Cu3Au-type Rh3Hf, (001) plane strained biaxially by -2.4%
functional: PBE+SOC
density of states within about 0.2 eV of the Fermi level: 0.857 states/eV per atom
mean Fermi velocity: 4.404 10⁵ m/s

Ni2LiGe (Fm-3m), in the LiNi2Sn lattice
functional: LDA
net moment: 0.0 μB per atom

zinc-blende InP (F-43m), at 1 GPa
functional: PBEsol on HSE06 bands+SOC
electron mobility at 300 K (mean over directions): 3528 cm²/(V s)
hole mobility at 300 K (mean over directions): 177.6 cm²/(V s)
expt.: InP (cubic, F-43m) at ambient pressure: electron mobility = 4600 cm²/(V s) (300 K), hole mobility = 150 cm²/(V s) (300 K)

InBPSb (P3m1)
functional: WC
computed band gap: 0.2 eV

Be (P63/mmc)
functional: PBE
density of states within about 0.2 eV of the Fermi level: 0.060 states/eV per atom
Drude plasma energy (mean over directions): 5.595 eV
Drude plasma energy (in the basal plane): 5.989 eV
Drude plasma energy (along c): 4.709 eV
resistivity times mean free path, ρλ (mean over directions): 19.81 10⁻¹⁶ Ω m²
resistivity times mean free path, ρλ (in the basal plane): 17.74 10⁻¹⁶ Ω m²

Al2TaTi (P4/mmm)
functional: LDA
energy of formation: -0.3 eV per atom

AlGaN2 (P3m1)
functional: HSE06@PBE
computed smallest direct gap: 4.219 eV

Al2NiMo (Fm-3m)
functional: r2SCAN
energy of formation: -0.2 eV per atom

In (I4/mmm)
functional: WC
density of states within about 0.2 eV of the Fermi level: 0.445 states/eV per atom
mean Fermi velocity: 15.21 10⁵ m/s
Drude plasma energy (mean over directions): 10.71 eV
Drude plasma energy (in the basal plane): 10.83 eV
Drude plasma energy (along c): 10.45 eV
resistivity times mean free path, ρλ (mean over directions): 6.880 10⁻¹⁶ Ω m²
expt.: plasma energy = 10.9 eV (unrestricted Drude plus two-Lorentz fit)

NaAg2 (Fd-3m)
functional: LDA
density of states within about 0.2 eV of the Fermi level: 0.274 states/eV per atom

B2 AgMg, under 10 GPa
functional: PBEsol
lattice constant a: 3.168 Å
density: 6.900 g/cm³
mean distance to the nearest neighbour: 2.744 Å
shortest distance from Ag to its first shell of neighbours: 2.744 Å
longest distance from Ag to its first shell of neighbours: 2.744 Å
change in volume: -10.11 %
expt.: AgMg (beta', Pm-3m) at ambient pressure: density = 6.07 g/cm³ (single crystal, 200 K); AgMg (B2, Pm-3m) at ambient pressure: a = 3.32 Å

WNbGeSi3 (P4mm)
functional: PBEsol
bulk modulus: 198 GPa